First-principles data

formula; space group; case; functional; volume per atom [A^3/atom]; experimental value
TaSi; #62; -; MACE-MPA-0 (machine-learned potential); 15.1; -
SnCaSrBaO; #25; (2+2) SL; SG4; 26.9; -
InMg2Rh3; #123; -; r²SCAN+D3(BJ)-ATM; 15.2; -
NbTiC; #156; (3+3) SL; PBEsol+D3(BJ)-ATM; 13.0; -
Cu2Na2BrClI2; #156; (2+2) SL; r2SCAN meta-GGA; 29.8; -
InKAs; #12; -; SevenNet-0 (machine-learned potential); 32.7; -
TlNb3; #223; -; SG4; 18.4; volume 18.58 Å³/atom (diffraction)
Co2Fe3Mn3; #25; (1+1) SL; HSE06 hybrid DFT; 9.8; -
Sc2AgCuS4; #17; (2+2) SL; HSE06 hybrid DFT; 22.7; -
MnFe2; Fmmm; -; PET-OMat-S (machine-learned potential); 11.2; -
InAuGeSe2S2; #81; (2+2) SL; DFT (PBEsol); 23.6; -
SnZrSSe3; #8; -; rVV10; 26.1; -
GaAlIn2N3As; #156; (2+2) SL; DFT (PBEsol); 15.8; -
FeLaGe; #129; -; r2SCAN meta-GGA; 20.6; -
MgPb2SnSe2S2; P21/m; 2 + 2 superlattice; HSE06 hybrid DFT; 25.3; -
Ag2BaSbAs; #107; (1+1) SL; MACE-MPA-0 (machine-learned potential); 25.9; -